{"compound": "GaAl₂As₃", "space_group": "I4̄m2", "system": "+1% axial strain in the [001] direction", "method": "optPBE-vdW", "strain energy per atom [meV per atom]": 0.516, "uniaxial tensile stress (negative in compression) [GPa]": 0.734}
{"compound": "SnTe", "space_group": "Pnma", "system": "at 3 GPa", "method": "MS1", "DOS near EF (about ±0.2 eV) [states/eV per atom]": 0.059}
{"compound": "RuSn₄P₄", "space_group": "P1", "method": "MACE-MPA-0 (machine-learned potential)", "lowest ω_opt(Γ) (< 0 if imaginary) [cm^-1]": 78.40}
{"compound": "Nb₂CN", "space_group": "Pmmn", "method": "LDA", "calculated electronic band gap [eV]": 0.00}
{"compound": "GaGeSb", "space_group": "R3̄m", "method": "r²SCAN", "remark": "without LO-TO splitting", "maximum zone-center phonon frequency (no LO-TO splitting) [cm^-1]": 254}
{"compound": "Sr₂ZnAl₇", "space_group": "P4̄m2", "method": "HSE06", "calculated electronic band gap [eV]": 0.00}
{"compound": "3R-WS2", "space_group": "R3m", "system": "+4.5% biaxial strain in the (0001) plane, other dimensions held", "method": "HSE12s", "calculated lowest direct bandgap [eV]": 1.620, "lab value": "unstrained WS2 (3R, R3m): smallest direct gap = 2.06 eV (77 K, A exciton transition energy, exciton binding not added)"}
{"compound": "B2 VRu", "space_group": "Pm3̄m", "method": "GGA-PBEsol", "mean atomic volume [Å^3/atom]": 13.1, "lab value": "volume = 13.50 Å³/atom (diffraction)"}
{"compound": "wurtzite MgSe", "space_group": "P63mc", "system": "+1.2% biaxial strain in the (10-10) plane", "method": "HSE06", "calculated electronic band gap [eV]": 3.60, "lab value": "unstrained MgSe (zincblende, F-43m): band gap = 4.0 eV"}
{"compound": "Mg₂Pd", "space_group": "I4/mmm", "system": "in the Ti₂Pd lattice", "method": "EAM (force field)", "remark": "without LO-TO splitting", "maximum zone-center phonon frequency (no LO-TO splitting) [cm^-1]": 380}
{"compound": "Au₃TaS₄", "space_group": "P4̄3m", "method": "evGW0@PBEsol", "calculated electronic band gap [eV]": 1.09}
{"compound": "MoNb₂Ru₃", "space_group": "P4/mmm", "method": "HSEsol", "DOS near EF (about ±0.2 eV) [states/eV per atom]": 0.949}
{"compound": "Hg2OTe", "space_group": "I-42d", "method": "r²SCAN", "mean atomic volume [Å^3/atom]": 24.9}
{"compound": "Ti₂MoNi", "space_group": "P4/mmm", "method": "r²SCAN", "mean atomic volume [Å^3/atom]": 14.6}
{"compound": "LaGa2Al2", "space_group": "I4/mmm", "method": "r²SCAN", "c-axis resistivity scaling figure of merit (ρ0λ) [10⁻¹⁶ Ω m²]": 10.37}
{"compound": "magnesite (MgCO3)", "space_group": "R-3c", "method": "r²SCAN", "elastic constant C33 [GPa]": 162.8, "elastic constant C44 [GPa]": 61.10, "Poisson's ratio (Voigt–Reuss–Hill average)": 0.245, "longitudinal sound velocity vl (polycrystalline) [km s⁻¹]": 8.489, "transverse sound velocity vt of the polycrystalline aggregate [km s⁻¹]": 4.930, "Debye temperature derived from elastic moduli [K]": 776.4, "lab value": "C33 = 157 GPa (Brillouin scattering), C44 = 58.4 GPa (Brillouin scattering), Poisson's ratio = 0.247 (magnesite), longitudinal speed of sound = 8.2 km/s (magnesite), transverse speed of sound = 4.75 km/s (magnesite), Debye temperature = 746.8 K (single crystal, 298 K, from elastic constants, Hill average from single-crystal elastic constants, ultrasonic pulse)"}